DFT results

At the MACE-MPA-0 (machine-learned potential) level, ordered AlP$_{0.4}$As$_{0.6}$ [I-4m2] shows a volume of 22.3 Å³ per atom.
According to optPBE-vdW, Au1 Ge1 La1 [P-6m2] has an energy of formation of -0.86 eV per atom.
According to DFT (r2SCAN), Al2 As3 Ga1 [C222$_{1}$] (remark: without LO-TO splitting) has a top optical phonon of 386 cm⁻¹.
At the DFT (PBEsol) level, Co3 Cu1 Nb1 Ta1 [R3m] shows a lowest optical phonon at the zone centre (negative if imaginary) of -85.29 cm⁻¹.
At the DFT (r2SCAN) level, Ba2 O6 Se1 Zn1 [Fm-3m] (+2.4% biaxial strain in the (001) plane) (remark: without LO-TO splitting) shows a top optical phonon of 641 cm⁻¹.
According to r²SCAN-L, Ba1 Cr1 O3 [Pm-3m] (on the lattice of BaMoO3) has a density of states within about 0.2 eV of the Fermi level of 0.814 states/eV per atom, a spin polarisation near the Fermi level of 99.99 % and a largest spin moment on one atom of 2.076 μB.
At the DFT (PBEsol) level, C1 N2 Nb2 V1 [I4/mmm] (on the lattice of TiNb2CN2) shows a density of states within about 0.2 eV of the Fermi level of 0.614 states/eV per atom, a Drude plasma energy (mean over directions) of 7.108 eV, a Drude plasma energy (in the basal plane) of 8.254 eV, a Drude plasma energy (along c) of 3.915 eV, a resistivity times mean free path, ρλ (mean over directions) of 5.856 10⁻¹⁶ Ω m² and a resistivity times mean free path, ρλ (in the basal plane) of 4.598 10⁻¹⁶ Ω m².
According to mTASK, B3 O6 Sb1 [C2] (remark: doubtful) has a hole mass (harmonic mean over directions) of 2.583 m_e.
According to DFT (PBEsol), ZrTi2AgIn2 [I4/mmm] has a density of states within about 0.4 eV of the Fermi level of 0.927 states/eV per atom, a shear modulus (Hill average) of 50.41 GPa, a Young's modulus (Hill average) of 131.5 GPa, an elastic constant C11 of 159.3 GPa, an elastic constant C12 of 80.82 GPa and an elastic constant C13 of 93.68 GPa.
At the CHGNet 0.3.0+D3(BJ) (machine-learned potential) level, orthorhombic CuGeO$_{3}$ (remark: not the ground state; without LO-TO splitting) shows a top optical phonon of 671 cm⁻¹. As measured, it has a highest zone-centre phonon of 880 cm⁻¹ (orthorhombic, powder, 300 K, FT-Raman spectroscopy).
At the PET-OMat-S (machine-learned potential) level, Zr2GeSi2 [C2/c] (remark: without LO-TO splitting) shows a top optical phonon of 325 cm⁻¹.
According to PET-OMat-S (machine-learned potential), Hf1 Mn1 Pt1 Rh1 [F-43m] has an energy of formation of -0.68 eV per atom.
At the DFT (PBEsol) level, Ir1 Li1 S2 [P3m1] shows an elastic constant C13 of 46.10 GPa, an elastic constant C33 of 80.25 GPa, an elastic constant C44 of 4.69 GPa and a Poisson's ratio (Hill average) of 0.378.
At the hybrid DFT (HSE06) level, Ga5NAs4 [I-4] shows a lowest optical phonon at the zone centre (negative if imaginary) of 96.94 cm⁻¹.
At the PET-OMat-S+D3(BJ) (machine-learned potential) level, Mg1 Se2 Te1 Zn2 [P3m1] shows an energy of formation of -0.66 eV per atom.
According to r²SCAN+SOC, PtNiGe2Si2 [R-3m] (+2.4% uniaxial strain along [0001], other dimensions held) has a density of states within about 0.2 eV of the Fermi level of 0.328 states/eV per atom.
According to r²SCAN+D3(BJ)-ATM, Li2ZnCdIn2Se6 [P1] has a volume of 25.6 Å³ per atom.
At the DFT (PBEsol) level, C1 N2 Zn1 [R-3m] shows a volume of 10.4 Å³ per atom. Measurements on C1 N2 Zn1 (I-42d) find a volume of 13.16 Å³/atom (293 K, diffraction).
According to DFT (PBEsol), Hf2 Pd1 Pt5 [I4/mmm] has a longitudinal speed of sound in a polycrystal of 4.658 km/s, a transverse speed of sound in a polycrystal of 2.525 km/s and an elastic Debye temperature of 334.6 K.
At the hybrid DFT (HSE06) level, Ge1 Hf1 Nb1 Ti1 [P4mm] (on the lattice of HfTiNbSn) shows a density of states within about 0.2 eV of the Fermi level of 0.543 states/eV per atom and a mean Fermi velocity of 4.078 10⁵ m/s.
According to evGW@r²SCAN, dehydroxylated pyrophyllite (Al$_{2}$Si$_{4}$O$_{11}$) [P-1] (+1.5% biaxial strain in the (001) plane) has a theoretical smallest direct gap of 8.315 eV.
According to vdW-DF-cx, K1 N2 P1 [Fd-3m] (remark: doubtful) has a hole mass (harmonic mean over directions) of 0.686 m_e.
According to hybrid DFT (HSE06), ordered AgIn$_{0.5}$Ga$_{0.5}$O$_{2}$ [P-3m1] has a volume of 13.4 Å³ per atom.
At the DFT (r2SCAN) level, ZrAl2B6 [R-3m] shows a volume of 9.3 Å³ per atom.